TiNbCo4Al2 in Pmm2, orthorhombic, -2% uniaxial strain along [001] / PBEsol / V/N: 12 Å^3/atom
Sc3InN4 in Pm-3m, cubic / MACE-MPA-0 (machine-learned potential) / V/N: 12 Å^3/atom
LiBaLaTeO6 in F-43m, cubic, at 8 GPa / PBE / V/N: 12 Å^3/atom
Ba2TiSnO6 in Fm-3m, cubic, at 6 GPa / LDA / V/N: 13 Å^3/atom
Ta6AuAg in Pm-3 / PBEsol / V/N: 17 Å^3/atom
Mn3InC in Pm-3m, cubic / PBEsol / V/N: 11 Å^3/atom
CuPt-ordered GaAlAs2 in R3m / PW91 / V/N: 24 Å^3/atom
dititanium nitride in R-3m, rhombohedral / PBEsol / V/N: 12 Å^3/atom [experiment: Ti2N (I41/amd): volume 12.58 Å³/atom (diffraction)]
hafnium silicate in Cmmm, orthorhombic / PW91 / V/N: 10 Å^3/atom [experiment: HfSiO4 (I41/amd): volume 10.73 Å³/atom (diffraction)]
Hf2Zr4CP5 in P3m1, trigonal / PBEsol / V/N: 17 Å^3/atom
AgNS3 in R3c, rhombohedral / SevenNet-l3i5 (machine-learned potential) / V/N: 19 Å^3/atom
rock-salt YN in Fm-3m, -1.6% biaxial strain in the (001) plane / SCAN / V/N: 14 Å^3/atom [experiment: unstrained YN (Fm-3m): volume 14.50 Å³/atom (diffraction)]
ZrO2 in P42/nmc, +0.75% biaxial strain in the (110) plane / PBE / V/N: 12 Å^3/atom [experiment: unstrained ZrO2 (P42/nmc): volume 11.16 Å³/atom (diffraction)]
YCuTi2O6 in Pmn21, orthorhombic / SevenNet-0 (machine-learned potential) / V/N: 12 Å^3/atom
YSc2In2N5 in R3m, +0.75% uniaxial strain along [1-100] / SevenNet-l3i5+D3(BJ) (machine-learned potential) / V/N: 13 Å^3/atom
cesium hexafluorotitanate in P-3m1, trigonal, +1.5% biaxial strain in the (0001) plane / WC / V/N: 18 Å^3/atom [experiment: unstrained Cs2TiF6 (P-3m1): volume 18.59 Å³/atom (295 K, diffraction)]
YSc2Ga3N6 in Cm, monoclinic / PET-OMat-S+D3(BJ) (machine-learned potential) / V/N: 11 Å^3/atom
ZrPtS2Se2 in C2/m, -1% biaxial strain in the (100) plane / CHGNet 0.3.0+D3(BJ) (machine-learned potential) / V/N: 20 Å^3/atom
BaSrHgP2 in P3m1, trigonal / PBEsol / V/N: 28 Å^3/atom
Zn3SSe2 in P3m1, trigonal / Stillinger-Weber (force field) / V/N: 22 Å^3/atom
Sn2Ge3Se3Te2 in R3m, rhombohedral, +1.2% uniaxial strain along [010] / PBE / V/N: 28 Å^3/atom
HfTiN2 in P3m1, trigonal / MACE-MPA-0 (machine-learned potential) / V/N: 11 Å^3/atom
wurtzite CuCl in P63mc, +2% biaxial strain in the (0001) plane / GFN1-xTB (tight binding) / V/N: 21 Å^3/atom [experiment: unstrained CuCl (P63mc): volume 21.25 Å³/atom (diffraction)]
rutile tin dioxide in P42/mnm, tetragonal / PBEsol / V/N: 13 Å^3/atom [experiment: volume 11.91 Å³/atom (diffraction)]